DFT results

| Compound | Space group | Case | measured | Theory | Remark | Result |
|---|---|---|---|---|---|---|
| orthorhombic ordered RbIn$_{0.5}$Ga$_{0.5}$H$_{2}$ | Amm2 | - | - | PET-OMAD-S+D3(BJ) (machine-learned potential) | - | formation energy -0.21 eV/atom |
| tetragonal Hf$_{3}$C$_{2}$N | I4/mmm | - | - | GGA-PBEsol | - | formation energy -1.40 eV/atom |
| SrCaO2 | P4/mmm | - | - | r²SCAN | - | lowest optical phonon at the zone centre (negative if imaginary) 146.8 cm⁻¹ |
| In3Al2AsSb4 | R3m | at 1.5 GPa | - | r²SCAN | - | change in volume -2.778 % |
| Na2AuCuTe2 | P-6m2 | - | - | MACE-MPA-0 (machine-learned potential) | - | volume 26.9 Å³/atom |
| trigonal Pt$_{7}$Ni$_{2}$ | P$\bar{3}$1m | - | - | MEAM (force field) | - | volume 14.2 Å³/atom |
| hexagonal TiGe$_{2}$C$_{3}$ | P6$_{3}$mc | lattice fixed to that of TiSi$_{2}$C$_{3}$ | - | DD-r2SCANH | - | calculated smallest direct gap 2.437 eV |
| Na2Pd3Se4 | Fmmm | - | - | GGA-PBEsol | without LO-TO splitting | highest zone-center phonon 265 cm-1 |
| tetragonal CdCo$_{2}$P$_{2}$ | I4/mmm | ε$_{biax}$ = +0.75% in the (100) plane | - | r²SCAN | - | volume 13.3 Å³/atom |
| hexagonal chromium diphosphide | P6$_{3}$/mmc | - | - | GGA-PBEsol | - | shear modulus (Hill average) 74.67 GPa; Young's modulus (Hill average) 192.4 GPa; elastic constant C11 185.4 GPa; elastic constant C12 106.0 GPa; elastic constant C13 98.57 GPa |
| monoclinic KInSiGeO$_{6}$ | C2 | - | - | GGA-PBEsol | - | mean electronic relative permittivity 3.360; long-wavelength refractive index (mean over directions) 1.833 |
| tetragonal ordered In$_{0.5}$Al$_{0.5}$BN$_{2}$ | I$\bar{4}$ | - | - | GGA-PBEsol | - | hole mass (harmonic mean over directions) 1.202 m_e; shear modulus (Hill average) 147.6 GPa; Young's modulus (Hill average) 369.4 GPa; elastic constant C11 451.0 GPa; elastic constant C12 153.3 GPa |
| SnHfO3 | R3m | - | - | LDA | - | formation energy -2.82 eV/atom |
| IrCoCuAl3 | P4mm | - | - | SevenNet-l3i5 (machine-learned potential) | - | volume 13.0 Å³/atom |
| tetragonal SrAg$_{2}$P$_{2}$ | I4/mmm | - | - | GGA-PBEsol | - | density of states within about 0.2 eV of the Fermi level 0.369 states/eV per atom; Drude plasma energy (mean over directions) 3.314 eV; Drude plasma energy (in the basal plane) 2.774 eV; Drude plasma energy (along c) 4.190 eV; resistivity times mean free path, ρλ (mean over directions) 20.34 10⁻¹⁶ Ω m²; resistivity times mean free path, ρλ (in the basal plane) 34.60 10⁻¹⁶ Ω m² |
| hexagonal close-packed rhodium metal | - | external pressure of 8 GPa | Rh (Fm-3m): product of resistivity and mean free path = 4.5 10⁻¹⁶ Ω m² (film, by Fuchs' model, Fuchs-Sondheimer fit of resistivity against thickness); Rh (Fm-3m) at ambient pressure: plasma energy = 5.19 eV (from infrared Drude fit, optical), plasma energy = 4.16 eV (from infrared Drude fit, optical) | LDA | - | density of states within about 0.2 eV of the Fermi level 1.499 states/eV per atom; Drude plasma energy (mean over directions) 8.889 eV; Drude plasma energy (in the basal plane) 8.323 eV; Drude plasma energy (along c) 9.924 eV; resistivity times mean free path, ρλ (mean over directions) 3.545 10⁻¹⁶ Ω m²; resistivity times mean free path, ρλ (in the basal plane) 4.369 10⁻¹⁶ Ω m² |